First-principles data

Calculations on the calcium iridium indium oxide Ca2IrInO6 (C2/m) with MACE-MPA-0 (machine-learned potential) yield a minimum optical phonon frequency ω_min at the Γ point (imaginary modes negative) of 66.57 1/cm. With r2SCAN meta-GGA, we obtain for Na2ScSbSe4 (P2/m) a Hill shear modulus of 28.32 GPa, a Hill-averaged Young's modulus of 69.88 GPa, a ν (Hill average) of 0.234, a polycrystalline longitudinal sound velocity of 4.262 km/s and a polycrystalline shear wave velocity of 2.512 km/s. With HSE06 hybrid DFT, we obtain for the hafnium oxide HfO2 (Pbcn) (uniaxial strain ε = +0.75% along [001]) a longest center-to-vertex distance in the Hf coordination polyhedron of 2.146 Å and an average Poisson strain of -0.204 %. With DFT (PBEsol), we obtain for the chromium telluride CrTe5 (Cmmm) (remark: doubtful) a magnetocrystalline anisotropy K per atom (K > 0 for an easy axis) of 0.107 meV/atom and a magnetocrystalline anisotropy energy per unit volume (positive values favor an easy axis) of 0.594 MJ/m³. With DFT (PBEsol), we obtain for Cs2Hg2Br2I3Cl (Pm) (uniaxial strain ε = +1.6% along [001]) an E(ε) − E(0) of 0.082 meV/atom and a uniaxial stress σ (positive in tension) of 0.063 GPa. With DFT (PBEsol), we obtain for the rubidium yttrium thallium selenide RbY2TlSe4 (P-6m2) ((11-20)-plane biaxial strain: +2%) a mh* (harmonic average over directions) of 0.569 m_0, an E(ε) − E(0) of 5.557 meV/atom and a mean biaxial stress (tension positive) of 1.558 GPa. Calculations on VNb2WSe8 (Pmm2) with HSE06+D3(BJ) (remark: doubtful) yield a spin polarization near EF of -18.16 %. With r2SCAN meta-GGA, we obtain for Pt4CoCuAl6 intermetallic (I4/mmm) a volume per atom of 13.6 Å3/atom. Calculations on hcp Cd (under 1.5 GPa pressure) with optB88-vdW (remark: doubtful) yield an average vF of 11.72 10⁵ m/s. With r2SCAN meta-GGA, we obtain for Mn8Co10NiPd (I4/mmm) (at 7.5 GPa) an electronic density of states near the Fermi level (within about 0.4 eV) of 0.825 states/eV per atom, a spin polarization near EF of 31.60 % and a largest single-site spin moment (m_max) of 2.962 μB. With rigid-ion Morse (force field), we obtain for the barium tin oxide Ba6SnO8 (Fm-3m) ((001)-plane biaxial strain: -3%) an E(ε) − E(0) of 17.36 meV/atom and a mean biaxial stress (tension positive) of -4.752 GPa. With DFT (PBEsol), we obtain for the barium strontium zinc oxide Ba3SrZn2O6 (C2) a volume per atom of 16.6 Å3/atom. With DFT (PBEsol), we obtain for the magnesium bismuth oxide MgBi2O4 (C2/m) (under 6 GPa pressure) (remark: doubtful) a conduction-band effective mass of 0.74 m_0. Calculations on Fe4Ir2GaSn intermetallic (P-4m2) with r2SCAN meta-GGA yield a mass per unit volume of 12.00 g/cm3, an average nearest-neighbor distance of 2.594 Å, an a of 4.232 Å, a lattice constant c of 6.151 Å and an average of the 8 shortest interatomic distances from the Sn site of 2.661 Å. Calculations on Pd5Cu4 (I4/mmm) with r2SCAN+SOC yield an electronic density of states near the Fermi level (within about 0.2 eV) of 0.698 states/eV per atom. With DFT (PBEsol), we obtain for the cadmium zirconium nitride CdZrN2 (I4_1/amd) a K0 of 182 GPa. Calculations on V2Cr2Al5 intermetallic (Immm) ((001)-plane biaxial strain: +2%) with DFT-LDA (remark: doubtful) yield a magnetic moment of 0.22 μ_B/atom. Calculations on the magnesium silver aluminum telluride Mg2AgAlTe4 (I-42m) ((100)-plane biaxial strain: -1%) with GW (G₀W₀@HSE06) yield a theoretical direct band gap of 3.182 eV. Calculations on chalcopyrite MgSiAs2 (biaxially strained by -4.5% in the (100) plane, cell otherwise fixed) with r2SCAN0 yield a theoretical direct band gap of 2.353 eV and a median energy of optical transitions of 6.040 eV. In the lab, unstrained MgSiAs2 (I-42d) shows a band gap of 1.83 eV. With MVS, we obtain for the hafnium gold arsenide Hf2AuAs4 (P-4m2) (in the Hf2CuAs4 lattice) a theoretical energy band gap of 0.00 eV. With DFT (PBEsol), we obtain for the sodium cadmium arsenide Na4CdAs2 (R-3m) ((0001)-plane biaxial strain: +2.4%) a mh* (harmonic average over directions) of 0.611 m_0, an E(ε) − E(0) of 4.715 meV/atom and a mean biaxial stress (tension positive) of 1.073 GPa. With BEEF-vdW, we obtain for rutile VO2 (P42/mnm) (spins parallel) an electronic density of states near the Fermi level (within about 0.4 eV) of 0.557 states/eV per atom, a spin polarization near EF of 92.66 % and a largest single-site spin moment (m_max) of 1.074 μB. Calculations on MAX-phase Mo2GaC (uniaxial strain ε = -2.4% along [0001]) with r2SCAN meta-GGA yield a theoretical energy band gap of 0.00 eV. Measurements on unstrained Mo2GaC (P63/mmc) find a band gap of 0 eV (a metal, no gap). Calculations on MnFeCo4Ga2 (R3m) (+3.6% biaxial strain in the (11-20) plane, other dimensions held) with DFT (PBEsol) yield an electronic density of states near the Fermi level (within about 0.4 eV) of 0.685 states/eV per atom, a spin polarization near EF of 13.37 %, a largest single-site spin moment (m_max) of 2.919 μB, an E(ε) − E(0) of 40.90 meV/atom and a mean biaxial stress (tension positive) of 14.63 GPa.